compound & space group & case & theory & remark & result & experiment \\
\hline
SbOBr & - & sheet, on the lattice of VOBr & DFT-PBEsol & - & electron affinity (EA) 5.1 eV & - \\
ordered W$_{0.5}$Mo$_{0.5}$ & Cmme & -2% (010) biaxial strain & MACE-MPA-0 (machine-learned potential) & without LO-TO splitting & highest optical phonon frequency at Γ 255 cm-1 & - \\
Sb$_{2}$GaAs$_{3}$ & P3m1 & - & DFT-PBEsol & - & V/N 29 Å^3/atom & - \\
Sc$_{2}$CdO$_{4}$ & Fd$\bar{3}$m & - & DFT-r2SCAN & - & ρ$_{calc}$ 4.807 g/cm^3; mean distance to the closest neighbouring atom 2.136 Å; unit-cell edge length a 9.028 Å; ⟨d$_{NN}$⟩ (Sc site, 6-fold coordination) 2.126 Å & - \\
NbReSe4 & P-6m2 & - & DFT (LDA) & doubtful: it includes the strain energy of another functional's geometry & heat of formation -0.5 eV per atom & - \\
ordered W$_{0.75}$Mo$_{0.25}$Si$_{2}$ & C2/m & +1.5% (010) biaxial strain & PET-OMat-S (machine-learned potential) & - & strain energy E$_{s}$ 9.625 meV per atom; half-trace of the in-plane stress tensor (compression negative) 7.268 GPa & - \\
inverse trirutile Cr$_{2}$TeO$_{6}$ & - & under biaxial strain of +1.5% in the (001) plane, other dimensions fixed & MACE-MPA-0 (machine-learned potential) & not the ground state & strain energy E$_{s}$ 5.828 meV per atom; half-trace of the in-plane stress tensor (compression negative) 5.507 GPa & - \\
LaMg$_{2}$Te$_{3}$F & P$\bar{6}$m2 & under biaxial strain of +2.4% in the (0001) plane, other dimensions fixed & DFT-PBEsol & without LO-TO splitting & highest optical phonon frequency at Γ 268 cm-1 & - \\
NiTi$_{3}$Si$_{4}$ & Pmc2$_{1}$ & -0.5% (001) biaxial strain & DFT-PBE & - & d$_{max}$ from Si to its first coordination shell 2.800 Å; ε$_{⊥}$ (normal to the (001) plane) 0.604 % & - \\
Tl$_{2}$O$_{3}$ & R$\bar{3}$c & - & SevenNet-0 (machine-learned potential) & - & heat of formation -0.7 eV per atom & Tl2O3 (Ia-3): formation enthalpy = -390 kJ/mol, or -0.809 eV/atom (298 K, Kubaschewski thermochemical tables) \\
AlB2-type HfB$_{2}$ & P6/mmm & uniaxially strained by -1.6% along [0001] & DFT (LDA) & - & electronic density of states near the Fermi level (within about 0.2 eV) 0.101 states/eV per atom; strain energy E$_{s}$ 3.729 meV per atom; tension-positive uniaxial stress -7.181 GPa & - \\
Al3InB2N6 & P1 & - & PET-MAD-S 1.6+D3(BJ) (machine-learned potential) & - & V/N 9 Å^3/atom & - \\